Computed values

HSE predicts that NiCrSb$_{2}$ in P6$_{3}$/mmc, no. 194 (remark: not the ground state; without LO-TO splitting) has a top zone-centre optical mode of 220 cm⁻¹.
HSE predicts that post-perovskite magnesium metagermanate in Cmcm, no. 63 (at 8 GPa) has a maximum first-shell bond length around oxygen of 2.012 angstrom and a ΔV/V$_{0}$ of -3.771 %.
PET-OMat-S (machine-learned potential) gives ScHf$_{2}$Fe$_{9}$ in R-3m, no. 166 a B$_{0}$ of 117 GPa.
PET-OMat-S+D3(BJ) (machine-learned potential) gives C$_{10}$F$_{8}$ in P2$_{1}$/c, no. 14 (at 1.5 GPa) a volume per atom of 11.6 Å³/atom. As measured, C10F8 (P21/c) at ambient pressure has a volume of 11.76 Å³/atom (100 K, diffraction).
HSE06@PBE gives ordered Zn$_{0.5}$Cd$_{0.5}$S$_{0.25}$Se$_{0.25}$Te$_{0.5}$ in Amm2, no. 38 (-0.8% biaxial strain in the (001) plane) a calculated bandgap energy of 1.31 eV.
PET-OMat-S (machine-learned potential) gives MgHf2Ni4Al in P-31m a formation enthalpy of -0.48 eV atom⁻¹.
SevenNet-l3i5 (machine-learned potential) predicts that Ag$_{2}$AuIn$_{4}$ in C2/m, no. 12 (remark: doubtful: it relaxed to a cell whose proportions differ from the given one's by over 8%) has a B$_{0}$ of 51 GPa.
PET-OMat-S (machine-learned potential) predicts that NaLuSe2 in R-3m (on the lattice of NaGdSe2) has a C44 of 15.74 GPa, a Poisson's ratio (Voigt–Reuss–Hill average) of 0.214, a polycrystalline longitudinal elastic wave velocity v$_{l}$ of 3.236 km s⁻¹, an aggregate shear-wave velocity V$_{S}$ of 1.952 km s⁻¹ and an elastic-constant Debye temperature T$_{D}$ of 215.3 K.
r²SCAN gives Zr$_{8}$Co$_{2}$N in C2/m, no. 12 (+1.2% uniaxial strain along [010]) (remark: doubtful: the average over energy may be far from the value at the Fermi level itself, and can even change the other way) a DOS near E$_{F}$ (about ±0.4 eV) of 0.893 states/eV per atom.
MACE-MPA-0 (machine-learned potential) predicts that SrSn$_{2}$Sb$_{2}$ in R-3m, no. 166 has a C44 of 24.66 GPa, a Poisson's ratio (Voigt–Reuss–Hill average) of 0.296, a polycrystalline longitudinal elastic wave velocity v$_{l}$ of 3.251 km s⁻¹, an aggregate shear-wave velocity V$_{S}$ of 1.751 km s⁻¹ and an elastic-constant Debye temperature T$_{D}$ of 181.3 K.
LAK gives IrSi2 in Fm-3m a formation enthalpy of -0.48 eV atom⁻¹.
DFT-LDA predicts that SnAt2 in R-3m (on the lattice of PbAt2) has a conduction-band effective mass of 0.17 m_0.
PBEsol+D3(BJ) gives NbIr$_{3}$ in Pm-3m, no. 221 a C44 of 293.3 GPa, a Poisson's ratio (Voigt–Reuss–Hill average) of 0.234, a polycrystalline longitudinal elastic wave velocity v$_{l}$ of 5.942 km s⁻¹, an aggregate shear-wave velocity V$_{S}$ of 3.501 km s⁻¹ and an elastic-constant Debye temperature T$_{D}$ of 476.2 K.
WC gives Na$_{2}$SnBr$_{4}$ in Cmmm, no. 65 a Voigt–Reuss–Hill shear modulus of 7.44 GPa, an E$_{Hill}$ of 18.69 GPa, a Poisson's ratio (Voigt–Reuss–Hill average) of 0.256, a polycrystalline longitudinal elastic wave velocity v$_{l}$ of 2.470 km s⁻¹ and an aggregate shear-wave velocity V$_{S}$ of 1.415 km s⁻¹.
MACE-MPA-0 (machine-learned potential) gives Cu3Au-type PtCu$_{3}$ (+3% uniaxial strain along [110], other dimensions held) an E$_{strained}$ − E$_{unstrained}$ of 8.280 meV per atom and a stress along the uniaxial loading direction (positive for tension) of 6.452 GPa.
HSE predicts that Rb$_{2}$PbTe$_{2}$ in Ibam, no. 72 (+0.75% biaxial strain in the (001) plane) has a maximum first-shell bond length around tellurium of 3.153 angstrom and a strain along the (001) plane normal of -0.562 %.
r2SCAN+D3(BJ) predicts that C8H6I4 in P-1 has a formation enthalpy of -0.05 eV atom⁻¹.
DD-r2SCANH predicts that MgSiCl$_{6}$ in R-3, no. 148 has a calculated lowest direct bandgap of 5.809 eV.
HSE06+D3 predicts that TlGaSSe in P6$_{3}$mc, no. 186 (+1.2% uniaxial strain along [11-20]) has a lattice parameter along the a axis of 3.825 angstrom, a unit cell dimension c of 16.48 angstrom, a D$_{calc}$ of 6.078 g cm⁻³, a mean NN distance of 2.514 angstrom, a minimum first-shell distance around Ga of 2.392 angstrom and a maximum first-shell bond length around gallium of 2.619 angstrom.
HSE predicts that ScRhGeAl$_{4}$ in P4/mmm, no. 123 has a calculated bandgap energy of 0.00 eV.
PBEsol+DMFT predicts that Hf$_{2}$TiCrN$_{4}$ in P2/m, no. 10 has a maximum PM-phase persistent d-shell moment of 1.520 μB, a max. instantaneous d moment of 2.234 μB and a ratio of the quasiparticle effective mass to the band mass of 2.969.
HSE gives ordered Cd$_{0.2}$Mg$_{0.2}$Zn$_{0.6}$O in P1, no. 1 (-2.4% uniaxial strain along [010]) a maximum first-shell bond length around oxygen of 2.193 angstrom and a mean ε$_{trans}$ of 0.874 %.
SevenNet-l3i5 (machine-learned potential) gives hafnium orthosilicate (HfSiO$_{4}$) in Cmmm, no. 65 a formation enthalpy of -2.92 eV atom⁻¹. In experiments on HfSiO4 (I41/amd), the formation enthalpy is -2050 kJ/mol (powder, 298 K, drop solution calorimetry).
PBEsol+SOC predicts that FeNiAu$_{2}$ in P4mm, no. 99 has a DOS near E$_{F}$ (about ±0.2 eV) of 0.825 states/eV per atom, a maximum spin magnetic moment on a single atom of 2.799 μB and a max. abs. orbital moment on a single atom of 0.062 μB.
DFT-LDA gives Ti$_{2}$Co$_{4}$AlIr in P4/mmm, no. 123 a DOS near E$_{F}$ (about ±0.2 eV) of 0.832 states/eV per atom.
MACE-MPA-0 (machine-learned potential) gives Hg$_{3}$Sn$_{3}$S$_{2}$Te$_{4}$ in P4mm, no. 99 a volume per atom of 29.7 Å³/atom.
r2SCAN+SOC predicts that SrMnO3 in R-3c (spins ferromagnetic) has a calculated bandgap energy of 0.26 eV. Experiment gives SrMnO3 (4H hexagonal perovskite, P63/mmc) a band gap of 2.5 eV (film, UV-Vis transmission).
HSE gives niobium gallium carbide MAX phase (+1% uniaxial strain along [0001], other dimensions held) a DOS near E$_{F}$ (about ±0.2 eV) of 0.334 states/eV per atom, an E$_{strained}$ − E$_{unstrained}$ of 1.327 meV per atom and a stress along the uniaxial loading direction (positive for tension) of 3.088 GPa.
r2SCAN-L gives Fe$_{2}$Pd$_{6}$Au in Fmmm, no. 69 (no spin) (remark: doubtful: it includes the strain energy of another functional's geometry) a relative energy vs. the run started from ferromagnetic order of 1408 meV per Fe atom.
PET-OMat-S (machine-learned potential) gives Au2CdGeS4 in Pmn21 a Voigt–Reuss–Hill shear modulus of 6.56 GPa, an E$_{Hill}$ of 16.63 GPa, a Poisson's ratio (Voigt–Reuss–Hill average) of 0.268, a polycrystalline longitudinal elastic wave velocity v$_{l}$ of 1.882 km s⁻¹, an aggregate shear-wave velocity V$_{S}$ of 1.060 km s⁻¹ and an elastic-constant Debye temperature T$_{D}$ of 119.8 K.
PET-OMat-S (machine-learned potential) gives Zr$_{4}$Co$_{7}$Ge$_{6}$ in Im-3m, no. 229 a formation enthalpy of -0.60 eV atom⁻¹.
GAM predicts that SrZn$_{3}$Ga in I4mm, no. 107 has a formation enthalpy of 0.01 eV atom⁻¹.